Relaxed structures from a DFT study of Fe on Pb's site in PbTiO3 (P4mm)

They can include metastable forms and reference structures, such as a clean host or a free molecule. Learned potentials proposed many of the starting structures, and made any amorphous part.

A periodic cell (FeO36Pb11Ti12, atomic moments summing to 2 μB), relaxed in r2SCAN:
60
Lattice="7.6846 -3.8423 4.4826 3.8423 7.6846 -4.4826 -3.8423 7.6846 4.4826" pbc="T T T"
Fe 3.839 7.683 -3.005
O 3.847 5.804 -2.823
Ti 5.811 5.731 -2.398
O 2.007 1.995 -0.584
O 1.894 5.737 -0.645
O 5.807 5.757 -0.638
O 1.903 9.633 -0.633
Pb 3.839 3.844 0.029
Pb 7.707 3.854 0.024
Pb -0.007 11.53 0.034
Pb -0.026 7.681 0.075
Pb 3.858 7.703 0.143
Pb 7.687 7.709 0.06
Pb 3.865 11.526 0.063
O 1.877 0.002 1.648
O 5.763 0.001 1.638
O -0.004 1.877 1.648
O 3.843 1.913 1.636
O 7.683 1.926 1.638
O 1.899 3.847 1.636
O 5.763 3.841 1.633
O -0.007 5.758 1.638
O 0 9.607 1.641
O 9.645 3.847 1.655
O 7.682 5.747 1.65
O 3.833 5.754 1.662
O 1.904 7.684 1.666
O 5.768 7.685 1.674
O 3.841 9.607 1.68
O 1.909 11.526 1.662
Ti 5.762 1.922 2.083
Ti 9.569 1.882 2.078
Ti 1.959 1.963 2.073
Ti 1.905 5.761 2.1
Ti 5.752 5.751 2.102
Ti 9.567 5.809 2.089
Ti 1.914 9.603 2.11
Ti 5.778 9.618 2.177
O 1.944 1.94 3.831
O 5.771 1.916 3.842
O 5.694 -1.836 3.899
O -1.832 5.698 3.909
O 1.898 5.757 3.858
O 5.773 5.758 3.86
O 5.706 9.539 3.916
O 1.911 9.607 3.87
Pb 7.663 0 4.505
Pb -0.002 7.666 4.51
Pb 3.846 7.659 4.54
Pb 3.835 3.835 4.623
O 5.771 0.011 6.142
O 0.011 5.776 6.133
O 5.778 7.677 6.132
O 3.848 1.914 6.184
O 1.909 3.848 6.181
O 5.782 3.843 6.171
O 3.851 5.774 6.176
Ti 1.943 5.77 6.641
Ti 5.767 5.753 6.642
Ti 5.764 1.934 6.652

A periodic cell (FeO36Pb11Ti12, atomic moments summing to 3.9 μB), relaxed in r2SCAN with forces of up to 0.11 eV/Å left:
60
Lattice="7.6846 -3.8423 4.4826 3.8423 7.6846 -4.4826 -3.8423 7.6846 4.4826" pbc="T T T"
Fe 3.838 7.682 -3.36
O 3.845 5.773 -2.83
Ti 5.823 5.721 -2.383
O 1.988 1.971 -0.57
O 1.903 5.742 -0.618
O 5.802 5.758 -0.627
O 1.909 9.629 -0.618
Pb 3.862 3.851 0.032
Pb -0.022 3.815 0.057
Pb 7.738 3.842 0.053
Pb -0.027 7.688 0.078
Pb 3.858 7.703 0.099
Pb 7.679 7.705 0.065
Pb 3.867 11.524 0.063
Pb -0.014 11.562 0.06
O 1.91 0.003 1.644
O -0.004 1.908 1.645
O 3.848 1.921 1.643
O 1.913 3.849 1.641
O 5.766 3.841 1.645
O 3.837 5.762 1.634
O 1.915 7.685 1.643
O 5.756 -0.002 1.669
O 7.682 1.915 1.666
O 9.613 3.842 1.651
O -0.008 5.76 1.654
O 7.68 5.759 1.668
O 5.761 7.689 1.654
O -0.002 9.607 1.659
O 3.844 9.602 1.655
O 1.918 11.525 1.67
Ti 5.761 1.923 2.106
Ti 9.56 1.872 2.111
Ti 1.969 1.974 2.083
Ti 1.91 5.769 2.093
Ti 5.746 5.757 2.103
Ti 9.556 5.818 2.109
Ti 1.919 9.597 2.108
Ti 5.774 9.614 2.165
O 1.953 1.949 3.84
O 5.713 -1.867 3.914
O 5.755 1.929 3.862
O -1.859 5.719 3.914
O 1.925 5.763 3.85
O 5.747 5.763 3.859
O 5.711 9.548 3.909
O 1.927 9.591 3.866
Pb -0.021 7.668 4.535
Pb 3.829 7.655 4.545
Pb 3.84 3.844 4.608
O 0.014 5.762 6.145
O 5.762 0.013 6.157
O 3.844 1.915 6.18
O 1.909 3.845 6.176
O 5.776 3.845 6.175
O 3.848 5.773 6.186
O 5.769 7.677 6.156
Ti 5.759 1.94 6.652
Ti 5.766 5.749 6.652
Ti 1.946 5.763 6.652

A periodic cell (FeO36Pb11Ti12, charge +2, atomic moments summing to 3.8 μB), relaxed in r2SCAN with forces of up to 0.24 eV/Å left:
60
Lattice="7.6846 -3.8423 4.4826 3.8423 7.6846 -4.4826 -3.8423 7.6846 4.4826" pbc="T T T"
Fe 3.839 7.681 -2.971
O 3.841 5.884 -2.807
Ti 5.887 5.67 -2.414
O 5.832 5.712 -0.657
O 1.857 5.711 -0.631
O 1.868 9.663 -0.639
O 1.991 1.965 -0.523
Pb 7.671 3.838 -0.012
Pb 3.864 3.859 -0.02
Pb 3.868 7.717 0.175
O 3.849 1.873 1.646
O 5.736 3.833 1.62
O 1.884 3.855 1.65
O 3.823 5.775 1.575
O 1.935 7.69 1.589
O 5.744 7.683 1.605
O 3.842 9.594 1.606
O 1.793 0 1.672
O 5.788 0.003 1.661
O -0.004 1.793 1.673
O 7.687 1.961 1.656
O 9.728 3.842 1.668
O 7.673 5.721 1.655
O -0.014 5.78 1.661
O -0.006 9.592 1.661
O 1.892 11.522 1.659
Ti 9.507 1.812 2.099
Ti 5.764 1.915 2.096
Ti 2.026 2.029 2.062
Ti 5.731 5.741 2.068
Ti 1.892 5.779 2.07
Ti 9.499 5.876 2.09
Ti 1.903 9.593 2.085
Ti 5.785 9.624 2.175
O 1.972 1.969 3.817
O 1.927 5.803 3.828
O 5.747 5.777 3.824
O 1.932 9.579 3.845
O 5.721 -1.855 3.949
O 5.778 1.91 3.854
O 5.699 9.529 3.912
O -1.854 5.723 3.958
Pb 3.825 0.059 4.51
Pb 7.634 0.052 4.488
Pb 0.064 3.829 4.511
Pb 7.626 3.847 4.546
Pb 3.835 7.622 4.503
Pb 7.65 7.637 4.485
Pb 0.068 7.653 4.482
Pb 3.845 3.849 4.633
O 5.795 0.02 6.174
O 3.846 1.899 6.203
O 5.768 3.844 6.208
O 1.904 3.854 6.2
O 0.03 5.807 6.155
O 3.863 5.781 6.213
O 5.807 7.67 6.173
Ti 5.754 1.958 6.698
Ti 5.764 5.73 6.701
Ti 1.974 5.77 6.689

A periodic cell (FeO36Pb11Ti12, charge -2), relaxed in r2SCAN with forces of up to 0.22 eV/Å left:
60
Lattice="7.6846 -3.8423 4.4826 3.8423 7.6846 -4.4826 -3.8423 7.6846 4.4826" pbc="T T T"
O 3.838 5.771 -2.874
Fe 3.831 7.689 -2.72
Ti 5.725 5.806 -2.351
O 2.009 2.019 -0.648
O 1.911 5.742 -0.609
O 5.776 5.785 -0.577
O 1.911 9.632 -0.585
Pb 0.001 3.817 0.031
Pb 7.708 3.861 0.033
Pb 3.848 7.697 -0.029
Pb 0.003 11.563 0.021
Pb 3.808 3.815 0.083
Pb -0.02 7.688 0.08
Pb 7.707 7.67 0.099
Pb 3.81 11.573 0.089
O 1.909 0.012 1.595
O 5.754 0.013 1.62
O -0.005 1.925 1.605
O 3.83 1.919 1.65
O 7.676 1.927 1.634
O 1.884 3.837 1.645
O 5.763 3.84 1.643
O 9.596 3.85 1.609
O -0.014 5.751 1.598
O -0.01 9.63 1.598
O 3.826 5.724 1.718
O 7.687 5.738 1.654
O 1.85 7.692 1.695
O 5.801 7.691 1.705
O 3.829 9.652 1.707
O 1.889 11.553 1.656
Ti 1.885 1.903 2.133
Ti 5.754 1.93 2.088
Ti 9.628 1.952 2.099
Ti 9.632 5.741 2.122
Ti 1.913 5.768 2.097
Ti 5.751 5.77 2.097
Ti 1.918 9.618 2.089
Ti 5.752 9.613 2.131
O 5.759 1.92 3.849
O 5.687 -1.838 3.859
O 1.918 1.926 3.902
O -1.828 5.708 3.851
O 1.864 5.76 3.859
O 5.777 5.765 3.862
O 1.889 9.625 3.854
O 5.693 9.563 3.874
Pb -0.037 7.683 4.509
Pb 3.858 7.717 4.541
Pb 3.822 3.846 4.598
O 5.756 0.002 6.13
O 3.847 1.939 6.148
O 1.913 3.865 6.145
O 5.782 3.855 6.123
O -0.012 5.788 6.135
O 3.84 5.786 6.133
O 5.764 7.699 6.099
Ti 5.763 1.924 6.592
Ti 1.915 5.779 6.601
Ti 5.764 5.785 6.575

A periodic cell (FeO36Pb11Ti12, charge -1, atomic moments summing to 1.1 μB), relaxed in r2SCAN:
60
Lattice="7.6846 -3.8423 4.4826 3.8423 7.6846 -4.4826 -3.8423 7.6846 4.4826" pbc="T T T"
O 3.84 5.756 -2.875
Fe 3.831 7.691 -2.843
Ti 5.758 5.758 -2.379
O 2.008 2.006 -0.622
O 1.919 5.737 -0.641
O 5.777 5.762 -0.61
O 1.929 9.636 -0.62
Pb -0.013 3.829 0.013
Pb 7.696 3.859 0.039
Pb -0.004 11.555 0.018
Pb 3.816 3.833 0.051
Pb -0.024 7.688 0.066
Pb 3.849 7.707 0.085
Pb 7.695 7.692 0.079
Pb 3.835 11.562 0.075
O 5.748 0.009 1.631
O -0.004 1.942 1.602
O 3.831 1.924 1.646
O 7.676 1.925 1.635
O 5.763 3.845 1.635
O 1.892 3.857 1.636
O -0.012 5.764 1.609
O 7.683 5.751 1.649
O -0.006 9.615 1.611
O 1.876 0.013 1.687
O 9.627 3.85 1.69
O 3.828 5.75 1.685
O 1.882 7.691 1.664
O 5.775 7.694 1.684
O 3.833 9.625 1.69
O 1.901 11.533 1.653
Ti 5.752 1.929 2.086
Ti 9.599 1.905 2.076
Ti 1.917 1.954 2.1
Ti 1.904 5.772 2.096
Ti 5.751 5.764 2.097
Ti 9.607 5.791 2.094
Ti 1.911 9.615 2.096
Ti 5.76 9.623 2.157
O 5.755 1.927 3.846
O 5.683 -1.837 3.882
O 1.91 1.949 3.863
O -1.831 5.716 3.873
O 1.869 5.772 3.856
O 5.768 5.76 3.857
O 1.892 9.617 3.859
O 5.696 9.558 3.9
Pb -0.024 7.676 4.521
Pb 3.842 7.689 4.542
Pb 3.824 3.845 4.607
O 5.757 0.021 6.128
O 5.776 3.853 6.135
O -0.009 5.783 6.136
O 5.764 7.68 6.101
O 3.84 1.934 6.166
O 1.905 3.86 6.165
O 3.837 5.78 6.153
Ti 5.761 1.938 6.613
Ti 1.919 5.776 6.623
Ti 5.763 5.769 6.601

A periodic cell (FeO36Pb11Ti12, charge +1, atomic moments summing to 2.9 μB), relaxed in r2SCAN with forces of up to 0.14 eV/Å left:
60
Lattice="7.6846 -3.8423 4.4826 3.8423 7.6846 -4.4826 -3.8423 7.6846 4.4826" pbc="T T T"
Fe 3.841 7.684 -3.079
O 3.844 5.869 -2.854
Ti 5.849 5.698 -2.406
O 2.02 1.995 -0.565
O 1.886 5.726 -0.646
O 5.812 5.748 -0.649
O 1.893 9.642 -0.638
Pb 7.695 3.848 0.003
Pb 3.852 3.858 0.008
Pb -0.032 7.682 0.074
Pb 7.67 7.724 0.053
Pb 3.886 11.515 0.052
Pb 3.861 7.707 0.151
O 1.818 0.004 1.621
O 5.776 0.007 1.647
O -0.004 1.816 1.624
O 1.877 3.844 1.649
O 5.75 3.835 1.632
O 9.706 3.845 1.625
O -0.008 5.763 1.644
O 0.001 9.604 1.643
O 3.839 1.889 1.651
O 7.689 1.949 1.653
O 7.682 5.721 1.663
O 3.824 5.751 1.655
O 1.911 7.684 1.663
O 5.761 7.678 1.667
O 3.837 9.61 1.671
O 1.887 11.532 1.668
Ti 9.535 1.842 2.082
Ti 5.761 1.921 2.092
Ti 1.992 2.001 2.072
Ti 5.736 5.746 2.104
Ti 1.899 5.77 2.102
Ti 9.529 5.845 2.09
Ti 1.912 9.595 2.11
Ti 5.777 9.616 2.185
O 1.951 1.946 3.826
O 5.772 1.91 3.85
O 5.694 -1.834 3.916
O -1.824 5.698 3.926
O 1.902 5.769 3.86
O 5.762 5.762 3.861
O 5.693 9.533 3.921
O 1.912 9.602 3.87
Pb 7.653 0.022 4.493
Pb 3.837 7.64 4.52
Pb 0.022 7.663 4.491
Pb 7.669 7.669 4.495
Pb 3.841 3.84 4.638
O 0.012 5.798 6.148
O 5.802 7.681 6.147
O 5.79 0.007 6.155
O 3.849 1.906 6.198
O 5.781 3.843 6.192
O 1.908 3.853 6.195
O 3.86 5.785 6.197
Ti 5.764 1.944 6.67
Ti 5.774 5.744 6.663
Ti 1.958 5.773 6.66

A periodic cell (FeO36Pb11Ti12, charge +1, atomic moments summing to 4.8 μB), relaxed in r2SCAN with forces of up to 0.13 eV/Å left:
60
Lattice="7.6846 -3.8423 4.4826 3.8423 7.6846 -4.4826 -3.8423 7.6846 4.4826" pbc="T T T"
Fe 3.839 7.68 -3.504
O 3.842 5.854 -2.853
Ti 5.828 5.715 -2.382
O 1.926 1.912 -0.555
O 1.899 5.751 -0.614
O 5.786 5.753 -0.626
O 1.906 9.626 -0.619
Pb 7.705 3.839 0.034
Pb -0.029 3.854 0.046
Pb 3.856 3.857 0.046
Pb -0.02 11.525 0.05
Pb -0.028 7.688 0.086
Pb 3.854 7.707 0.124
Pb 7.674 7.714 0.07
Pb 3.868 11.514 0.077
O 1.825 -0.002 1.619
O -0.005 1.823 1.622
O 5.745 3.836 1.643
O 9.695 3.843 1.619
O 3.83 5.754 1.644
O 5.782 -0.001 1.67
O 3.837 1.885 1.659
O 7.694 1.952 1.668
O 1.885 3.84 1.662
O 7.687 5.725 1.669
O -0.011 5.771 1.677
O 1.923 7.689 1.661
O 5.765 7.687 1.665
O -0.005 9.597 1.68
O 3.846 9.616 1.67
O 1.888 11.534 1.676
Ti 5.764 1.919 2.104
Ti 9.554 1.864 2.114
Ti 1.973 1.977 2.083
Ti 1.904 5.775 2.106
Ti 5.743 5.753 2.106
Ti 9.548 5.823 2.109
Ti 1.914 9.596 2.122
Ti 5.785 9.624 2.165
O 1.942 1.935 3.839
O 5.781 -1.919 3.918
O 5.769 1.919 3.861
O -1.919 5.773 3.926
O 1.929 5.782 3.865
O 5.756 5.763 3.862
O 1.924 9.592 3.881
O 5.777 9.611 3.913
Pb 3.836 7.649 4.54
Pb 0.012 7.667 4.523
Pb 3.851 3.845 4.587
O 5.787 0.004 6.173
O 3.847 1.907 6.16
O 5.763 3.844 6.173
O 1.916 3.852 6.159
O 0.01 5.79 6.166
O 3.857 5.778 6.167
O 5.794 7.685 6.179
Ti 5.752 1.95 6.657
Ti 5.761 5.738 6.661
Ti 1.962 5.76 6.65

A periodic cell (FeO69Pb22Ti23, atomic moments summing to 3.9 μB), relaxed in r2SCAN:
115
Lattice="-11.5269 3.8423 0 0 -11.5269 4.4826 -3.8423 7.6846 8.9651" pbc="T T T"
Fe -11.52 3.846 1.094
O -3.845 -1.913 1.688
O -9.606 -0.005 1.691
O -5.756 0.006 1.687
O -1.901 0.004 1.667
O -11.521 1.939 1.667
O -7.675 1.927 1.689
O -3.839 1.922 1.69
O -9.613 3.847 1.67
Ti -1.957 -1.96 2.127
Ti -9.61 -1.933 2.143
Ti -5.771 -1.909 2.137
Ti -9.558 1.883 2.13
Ti -5.756 1.927 2.14
Ti -1.953 1.971 2.133
O -5.76 -5.759 3.904
O -1.912 -5.769 3.899
O -9.558 -5.722 3.944
O -9.603 -1.926 3.9
O -5.764 -1.914 3.895
O -1.933 -1.934 3.881
O -9.585 1.909 3.884
O -5.759 1.924 3.898
O -1.928 1.941 3.887
O -9.582 5.78 3.887
Pb -7.719 -7.681 4.567
Pb -3.853 -7.669 4.571
Pb -11.524 -3.876 4.567
Pb -7.668 -3.827 4.576
Pb -3.84 -3.836 4.591
Pb -11.519 -0.002 4.588
Pb -7.673 0.004 4.603
Pb -3.84 0.007 4.595
Pb -11.518 3.851 4.61
Pb -7.664 3.855 4.607
Pb -3.837 3.864 4.618
O -5.757 -7.681 6.172
O -1.909 -7.673 6.174
O -11.52 -5.773 6.152
O -7.67 -5.763 6.176
O -3.829 -5.759 6.167
O -9.604 -3.83 6.176
O -5.755 -3.84 6.17
O -1.913 -3.834 6.162
O -11.519 -1.914 6.168
O -7.68 -1.917 6.179
O -3.837 -1.918 6.166
O -9.601 0.009 6.171
O -5.755 0.004 6.174
O -11.521 1.927 6.164
O -7.679 1.925 6.18
O -3.836 1.924 6.178
O -13.442 3.848 6.165
O -9.6 3.847 6.167
O -5.759 3.848 6.187
O -11.52 5.766 6.17
O -7.675 5.765 6.187
O -13.441 7.692 6.19
Ti -5.741 -5.764 6.624
Ti -9.556 -5.715 6.615
Ti -1.908 -5.745 6.622
Ti -9.603 -1.905 6.63
Ti -5.756 -1.921 6.628
Ti -1.918 -1.916 6.621
Ti -9.601 1.927 6.629
Ti -5.756 1.926 6.635
Ti -13.443 5.772 6.632
Ti -9.594 5.769 6.63
Ti -5.748 5.774 6.679
O -5.747 -5.761 8.381
O -13.443 -1.908 8.379
O -9.604 -1.915 8.387
O -5.751 -1.927 8.384
O -13.447 1.919 8.378
O -9.606 1.926 8.386
O -5.76 1.924 8.392
O -5.8 5.725 8.426
O -13.44 5.764 8.389
O -9.598 5.764 8.388
O -13.4 9.57 8.426
Pb -7.631 7.689 9.047
Pb -11.53 -3.824 9.094
Pb -7.663 -3.837 9.099
Pb -3.837 -3.841 9.116
Pb -11.533 0.003 9.095
Pb -7.673 -0.01 9.091
Pb -3.838 -0.008 9.087
Pb -11.536 3.831 9.088
Pb -7.693 3.832 9.059
Pb -3.839 3.881 9.05
Pb -11.506 7.676 9.054
O -3.836 -5.769 10.689
O -9.601 -3.839 10.663
O -5.767 -3.842 10.687
O -11.525 -1.918 10.669
O -7.675 -1.918 10.67
O -3.836 -1.913 10.686
O -13.433 0.002 10.686
O -9.599 0.004 10.662
O -5.756 -0.007 10.665
O -11.527 1.924 10.669
O -7.678 1.922 10.659
O -3.838 1.923 10.653
O -13.446 3.834 10.667
O -9.603 3.846 10.658
O -5.754 3.837 10.655
O -11.529 5.766 10.655
Ti -9.599 -1.916 11.116
Ti -9.603 1.927 11.111
Ti -5.754 1.909 11.107
Ti -13.449 -1.907 11.163
Ti -5.745 -1.93 11.159
Ti -13.452 1.91 11.163
O -9.598 -1.917 12.873
O -5.799 -1.88 12.905

A periodic cell (FeO69Pb22Ti23, charge +2, atomic moments summing to 3.8 μB), relaxed in r2SCAN:
115
Lattice="-11.5269 3.8423 0 0 -11.5269 4.4826 -3.8423 7.6846 8.9651" pbc="T T T"
Fe -11.518 3.85 1.492
O -3.851 -1.866 1.704
O -9.645 -0.006 1.708
O -5.781 0.018 1.685
O -1.784 0.009 1.685
O -3.832 1.882 1.709
O -7.675 1.971 1.704
O -11.523 2.056 1.684
O -9.725 3.848 1.688
Ti -2.016 -2.011 2.117
Ti -9.508 1.829 2.121
Ti -2 2.028 2.136
Ti -9.618 -1.955 2.158
Ti -5.797 -1.899 2.15
Ti -5.754 1.931 2.158
O -5.764 -5.774 3.924
O -1.887 -5.791 3.913
O -9.625 -1.947 3.918
O -5.783 -1.911 3.909
O -1.95 -1.942 3.867
O -9.575 1.899 3.871
O -5.761 1.924 3.913
O -1.937 1.956 3.887
O -9.567 5.788 3.891
O -1.965 -9.555 3.994
O -9.538 -5.712 4.003
Pb -7.64 -7.664 4.529
Pb -11.513 -3.796 4.539
Pb -3.847 -7.644 4.551
Pb -7.642 -3.802 4.575
Pb -3.841 -3.831 4.614
Pb -11.513 0.007 4.595
Pb -7.666 0.007 4.636
Pb -3.856 0.011 4.608
Pb -7.641 3.864 4.622
Pb -11.515 3.86 4.694
Pb -3.838 3.886 4.653
O -11.519 1.951 6.149
O -13.427 3.85 6.148
O -5.728 -7.687 6.175
O -1.866 -7.669 6.201
O -11.515 -5.884 6.182
O -7.66 -5.805 6.204
O -3.809 -5.764 6.183
O -9.635 -3.828 6.211
O -5.759 -3.849 6.188
O -1.905 -3.823 6.175
O -11.512 -1.903 6.181
O -7.689 -1.926 6.204
O -3.839 -1.913 6.184
O -9.603 0.018 6.199
O -5.763 0.003 6.202
O -7.681 1.938 6.211
O -3.835 1.923 6.203
O -9.612 3.85 6.157
O -5.753 3.847 6.222
O -11.52 5.753 6.162
O -7.672 5.761 6.215
O -13.433 7.692 6.225
Ti -5.71 -5.766 6.648
Ti -9.494 -5.66 6.624
Ti -1.895 -5.721 6.649
Ti -1.928 -1.919 6.637
Ti -13.453 5.779 6.645
Ti -9.582 5.78 6.635
Ti -9.604 -1.885 6.668
Ti -5.76 -1.924 6.653
Ti -9.594 1.925 6.652
Ti -5.757 1.924 6.661
Ti -5.74 5.773 6.73
O -5.723 -5.763 8.402
O -13.436 -1.893 8.402
O -9.605 -1.902 8.424
O -5.749 -1.935 8.408
O -13.442 1.924 8.39
O -9.608 1.946 8.409
O -5.742 1.939 8.422
O -13.452 5.772 8.405
O -9.59 5.788 8.397
O -5.813 5.712 8.476
O -13.386 9.56 8.48
Pb -3.841 3.799 9.009
Pb -11.506 7.657 9.032
Pb -7.709 7.693 9.007
Pb -11.533 -3.8 9.11
Pb -7.636 -3.827 9.128
Pb -11.543 0.009 9.129
Pb -7.668 -0.024 9.117
Pb -3.839 -0.05 9.109
Pb -11.548 3.811 9.11
Pb -7.716 3.81 9.05
Pb -3.829 -3.84 9.165
O -3.83 -5.772 10.744
O -9.601 -3.838 10.686
O -5.769 -3.846 10.738
O -11.523 -1.915 10.708
O -7.672 -1.923 10.703
O -3.833 -1.914 10.742
O -13.424 0.006 10.745
O -9.592 0.012 10.694
O -5.758 -0.016 10.698
O -11.523 1.932 10.706
O -7.669 1.937 10.683
O -3.838 1.909 10.655
O -13.445 3.828 10.698
O -5.717 3.839 10.673
O -9.597 3.862 10.679
O -11.543 5.777 10.67
Ti -9.596 -1.908 11.127
Ti -9.599 1.937 11.124
Ti -5.75 1.888 11.118
Ti -13.447 -1.9 11.217
Ti -5.739 -1.938 11.214
Ti -13.45 1.907 11.222
O -9.594 -1.916 12.893

A periodic cell (FeO69Pb22Ti23, charge -2), relaxed in r2SCAN:
115
Lattice="-11.5269 3.8423 0 0 -11.5269 4.4826 -3.8423 7.6846 8.9651" pbc="T T T"
O -11.518 1.922 1.65
O -9.598 3.846 1.646
O -3.833 -1.907 1.688
O -9.613 0.006 1.691
O -5.761 0.007 1.682
O -1.922 0.005 1.652
O -7.681 1.938 1.684
O -3.835 1.916 1.686
Fe -11.523 3.846 1.77
Ti -9.604 -1.905 2.123
Ti -5.744 -1.902 2.132
Ti -5.76 1.926 2.133
Ti -1.886 -1.888 2.159
Ti -1.891 1.898 2.159
Ti -9.624 1.954 2.162
O -5.78 -5.762 3.882
O -1.902 -5.767 3.886
O -9.538 -5.695 3.884
O -9.608 -1.927 3.883
O -5.745 -1.904 3.891
O -1.917 -1.917 3.93
O -9.597 1.926 3.933
O -5.759 1.925 3.896
O -1.919 1.927 3.931
O -9.6 5.765 3.931
Pb -11.522 -3.899 4.546
Pb -11.52 3.848 4.463
Pb -7.737 -7.689 4.551
Pb -3.826 -7.707 4.595
Pb -7.705 -3.868 4.585
Pb -3.83 -3.84 4.587
Pb -11.522 -0.007 4.611
Pb -7.691 0.007 4.592
Pb -3.836 0.003 4.61
Pb -3.831 3.845 4.594
Pb -7.677 3.852 4.613
O -11.523 -5.758 6.127
O -5.759 -7.686 6.156
O -1.9 -7.686 6.164
O -7.688 -5.772 6.161
O -3.841 -5.767 6.154
O -5.76 -3.85 6.154
O -1.933 -3.851 6.152
O -9.615 -3.845 6.164
O -11.522 -1.907 6.157
O -7.678 -1.923 6.163
O -3.844 -1.942 6.155
O -9.582 -0.009 6.16
O -5.744 -0.002 6.166
O -11.522 1.876 6.222
O -7.671 1.904 6.164
O -3.846 1.944 6.166
O -13.492 3.843 6.229
O -9.553 3.843 6.225
O -5.772 3.85 6.166
O -11.521 5.813 6.229
O -7.673 5.785 6.162
O -13.462 7.695 6.163
Ti -9.631 -5.789 6.643
Ti -5.772 -5.775 6.604
Ti -1.919 -5.777 6.607
Ti -9.606 -1.935 6.613
Ti -5.76 -1.933 6.608
Ti -1.909 -1.917 6.622
Ti -9.61 1.928 6.628
Ti -5.759 1.927 6.619
Ti -13.434 5.76 6.63
Ti -9.606 5.756 6.631
Ti -5.757 5.78 6.65
O -5.763 -5.765 8.364
O -13.45 -1.926 8.367
O -9.607 -1.931 8.373
O -5.754 -1.935 8.365
O -13.458 1.896 8.382
O -9.596 1.903 8.387
O -5.76 1.929 8.377
O -5.822 5.711 8.391
O -13.456 5.785 8.389
O -9.574 5.771 8.39
O -13.386 9.55 8.384
Pb -3.834 3.905 9.037
Pb -7.629 7.695 9.039
Pb -7.683 -3.852 9.072
Pb -11.531 -3.836 9.099
Pb -3.844 -3.845 9.093
Pb -11.528 0.004 9.063
Pb -7.671 0.002 9.075
Pb -3.832 0.006 9.065
Pb -11.522 3.851 9.074
Pb -7.661 3.874 9.076
Pb -11.533 7.709 9.08
O -9.584 -3.832 10.648
O -11.523 -1.926 10.644
O -7.678 -1.91 10.637
O -9.604 0.001 10.638
O -5.755 0.004 10.63
O -11.521 1.922 10.626
O -3.835 1.915 10.633
O -13.44 3.845 10.624
O -9.603 3.847 10.648
O -11.521 5.762 10.645
O -3.844 -5.765 10.66
O -5.768 -3.833 10.655
O -3.838 -1.906 10.65
O -13.431 0 10.652
O -7.677 1.917 10.652
O -5.742 3.847 10.655
Ti -13.455 -1.912 11.126
Ti -9.598 -1.92 11.095
Ti -5.752 -1.919 11.12
Ti -13.45 1.92 11.108
Ti -9.6 1.929 11.091
Ti -5.747 1.937 11.092
O -9.598 -1.919 12.853
O -5.82 -1.854 12.861

A periodic cell (FeO69Pb22Ti23, charge -1, atomic moments summing to 1.1 μB), relaxed in r2SCAN:
115
Lattice="-11.5269 3.8423 0 0 -11.5269 4.4826 -3.8423 7.6846 8.9651" pbc="T T T"
O -11.519 1.905 1.638
O -3.838 -1.913 1.679
O -9.608 -0.007 1.678
O -5.758 0.009 1.678
O -1.893 0.006 1.734
O -7.682 1.934 1.686
O -3.838 1.922 1.685
Fe -11.525 3.845 1.668
O -9.629 3.849 1.733
Ti -9.607 -1.92 2.127
Ti -5.754 -1.907 2.124
Ti -1.914 -1.936 2.125
Ti -9.603 1.91 2.138
Ti -5.759 1.93 2.132
Ti -1.914 1.945 2.137
O -5.779 -5.766 3.886
O -1.912 -5.76 3.883
O -9.535 -5.706 3.919
O -9.608 -1.922 3.886
O -5.749 -1.907 3.884
O -1.923 -1.947 3.89
O -9.6 1.902 3.903
O -5.76 1.926 3.894
O -1.916 1.948 3.903
O -9.603 5.786 3.906
Pb -11.527 -3.877 4.545
Pb -7.718 -7.685 4.571
Pb -3.836 -7.684 4.577
Pb -7.691 -3.844 4.575
Pb -3.84 -3.839 4.585
Pb -11.528 -0.001 4.59
Pb -7.682 0 4.585
Pb -3.835 0.007 4.59
Pb -11.522 3.849 4.596
Pb -7.673 3.856 4.6
Pb -3.838 3.864 4.6
O -11.523 -5.742 6.12
O -5.76 -7.681 6.159
O -1.911 -7.669 6.16
O -7.684 -5.762 6.172
O -3.838 -5.757 6.159
O -9.608 -3.829 6.16
O -5.761 -3.842 6.159
O -1.925 -3.84 6.158
O -11.525 -1.909 6.158
O -7.682 -1.913 6.165
O -3.841 -1.923 6.156
O -9.595 0 6.159
O -5.753 0 6.157
O -11.526 1.901 6.19
O -7.678 1.917 6.16
O -3.84 1.933 6.162
O -13.467 3.843 6.186
O -9.579 3.845 6.188
O -5.763 3.847 6.173
O -11.523 5.789 6.195
O -7.677 5.773 6.171
O -13.452 7.692 6.176
Ti -5.761 -5.765 6.608
Ti -1.914 -5.759 6.612
Ti -9.603 -5.74 6.624
Ti -9.609 -1.918 6.616
Ti -5.762 -1.924 6.608
Ti -1.921 -1.922 6.627
Ti -9.603 1.919 6.622
Ti -5.759 1.923 6.614
Ti -13.445 5.769 6.627
Ti -9.597 5.769 6.628
Ti -5.754 5.775 6.67
O -5.759 -5.763 8.368
O -13.446 -1.919 8.372
O -9.607 -1.923 8.376
O -5.758 -1.926 8.366
O -13.452 1.914 8.383
O -9.604 1.914 8.379
O -5.76 1.918 8.37
O -5.823 5.715 8.413
O -13.449 5.768 8.383
O -9.584 5.775 8.384
O -13.375 9.563 8.407
Pb -3.838 3.881 9.028
Pb -11.53 -3.832 9.085
Pb -7.669 -3.84 9.078
Pb -3.843 -3.842 9.116
Pb -11.54 0.001 9.074
Pb -7.678 -0.008 9.075
Pb -3.84 -0.011 9.075
Pb -11.529 3.84 9.078
Pb -7.677 3.848 9.058
Pb -11.526 7.696 9.062
Pb -7.65 7.695 9.053
O -7.683 -1.916 10.649
O -9.609 0.002 10.647
O -5.76 -0.003 10.645
O -11.525 1.923 10.644
O -7.682 1.916 10.646
O -3.838 1.912 10.636
O -13.444 3.841 10.643
O -9.603 3.846 10.648
O -5.754 3.832 10.633
O -11.523 5.762 10.646
O -3.841 -5.768 10.68
O -9.591 -3.835 10.656
O -5.775 -3.84 10.675
O -11.524 -1.918 10.651
O -3.841 -1.909 10.675
O -13.432 0.002 10.671
Ti -13.45 -1.909 11.149
Ti -9.603 -1.916 11.099
Ti -5.755 -1.927 11.147
Ti -13.451 1.917 11.143
Ti -9.604 1.927 11.094
Ti -5.754 1.921 11.088
O -9.605 -1.916 12.859
O -5.824 -1.864 12.889
